Simulation summary

Formula & Space group & System & Functional & Remark & Result & experiment \\
\hline
ordered In$_{0.25}$Ga$_{0.75}$P$_{0.75}$As$_{0.25}$ & R3m, #160 & - & evGW@r2SCAN & - & computed energy band gap 1.39 eV & - \\
K$_3$NbS$_4$ & I$\bar{4}$3m, #217 & on the lattice of Tl3NbS4 & PBEsol & - & lowest optical-branch frequency at the BZ center (negative for an imaginary mode) 60.53 1/cm; direction-averaged optical dielectric constant 4.255; static refractive index n(0) averaged over directions 2.063; extraordinary minus ordinary refractive index 0.000 & - \\
GeSe$_2$ (germanium(IV) selenide) & I$\bar{4}$2d, #122 & -1.5% biaxial strain in the (110) plane & r²SCAN & without LO-TO splitting & highest Γ-point phonon frequency 298 1/cm & - \\
CsNaSe & P4$_2$/mmc, #131 & - & PBEsol & doubtful & direction-averaged optical dielectric constant 4.033; static refractive index n(0) averaged over directions 2.008 & - \\
Hg$_6$S$_3$Se$_2$Te & P3m1, #156 & - & HISS & - & volume per atom 28.0 Å3/atom & - \\
Al$_3$PSb$_2$ & P3m1, #156 & +1.6% uniaxial strain along [0001] & HSE06 & - & computed energy band gap 0.89 eV & - \\
BaMgGe & Pnma, #62 & - & PBEsol & - & volume per atom 27.3 Å3/atom & BaMgGe (P4/nmm): volume = 28.42 Å³/atom (diffraction) \\
Ga$_2$AlB$_2$As$_5$ & R3m, #160 & - & r2SCAN+rVV10+SOC & - & hole eff. mass (directional harmonic avg.) 0.181 mₑ & - \\
cubic antiperovskite Sr$_3$GeO & - & - & SOGGA & - & volume per atom 25.0 Å3/atom & Sr3GeO (Pnma): volume = 25.73 Å³/atom (diffraction) \\
BaMg2Sb2 & I4/mmm & on the lattice of BaMg2Bi2 & sX-LDA & - & computed min. direct gap 1.034 eV & - \\
Cu2Ir & Cmcm & - & vdW-DF3-opt1 & doubtful: it includes the strain energy of another functional's geometry & ΔE$_f$ 0.15 eV atom⁻¹ & - \\
CaMg2Cu3 & P4/mmm & - & r²SCAN & - & volume per atom 17.4 Å3/atom & - \\
CuRhF$_4$ & Cmmm, #65 & - & rVV10 & - & computed energy band gap 0.00 eV & - \\
ordered Mg$_{0.2}$Hg$_{0.8}$S$_{0.2}$Te$_{0.8}$ & I$\bar{4}$m2, #119 & +0.75% biaxial strain in the (001) plane & r²SCAN & - & strain along the (001) plane normal -1.098 % & - \\
NaLiScMnSe$_4$ & P2/m, #10 & - & PET-OMat-S (machine-learned potential) & - & maximum zone-centre vibrational frequency of the computational cell 265.6 1/cm; ΔH$_{mix}$ relative to Li$_2$ScMnSe$_4$ (P2/m) and Na$_2$ScMnSe$_4$ (P2/m) 20.09 meV atom⁻¹ & - \\
SrZrSi2O7 & C2 & - & r²SCAN & - & a-axis length 7.035 angstrom; length of lattice vector b 8.759 angstrom; length of lattice vector c 4.684 angstrom; ρ$_{calc}$ 4.056 g/cm3; average nearest-neighbour interatomic distance 1.734 angstrom; lattice parameter β (conventional cell) 100.1 deg & - \\
CaMgTl$_2$BrCl$_5$ & P1, #1 & - & PBEsol & - & lowest optical-branch frequency at the BZ center (negative for an imaginary mode) 17.24 1/cm; direction-averaged optical dielectric constant 3.815; static refractive index n(0) averaged over directions 1.953 & - \\
CsRbCaBr$_4$ & I4mm, #107 & - & r²SCAN & - & ΔE$_f$ -2.27 eV atom⁻¹ & - \\
orthorhombic silicon(IV) sulfide & - & -1.5% uniaxial strain along [010] & r2SCAN+D3(BJ) & - & longest S bond length in the first coordination shell 2.129 angstrom & - \\
AgCuCdSiSe$_4$ & I$\bar{4}$, #82 & - & PET-OMat-S (machine-learned potential) & - & lowest optical-branch frequency at the BZ center (negative for an imaginary mode) 36.07 1/cm; average κ$_L$ at room temperature 0.960 W m-1 K-1; lattice thermal conductivity perpendicular to the c axis at room temperature 1.057 W m-1 K-1; κ$_L$,c(300 K) 0.766 W m-1 K-1; average lattice thermal conductivity of the isotopically pure crystal at room temperature 0.966 W m-1 K-1 & - \\
SrPt$_3$In$_2$ & P6/mmm, #191 & - & LDA & - & ΔE$_f$ -0.68 eV atom⁻¹ & - \\
ordered MgTe$_{0.5}$S$_{0.5}$ & Cm, #8 & - & r2SCAN+D4 & - & direction-averaged optical dielectric constant 4.517; static refractive index n(0) averaged over directions 2.125 & - \\
Sc$_3$HfZr$_2$Ni$_6$ & C2/m, #12 & +2% biaxial strain in the (001) plane & HSE06 & - & DOS near E$_F$ (about ±0.4 eV) 0.545 states/eV per atom; energy difference ΔE with respect to the unstrained lattice 5.726 meV atom⁻¹; average in-plane stress (tensile positive) 2.824 GPa & - \\
ordered W$_{0.5}$Mo$_{0.5}$Pt$_2$ & P4/mmm, #123 & +1.6% uniaxial strain along [001] & TPSS & - & volume per atom 15.4 Å3/atom & - \\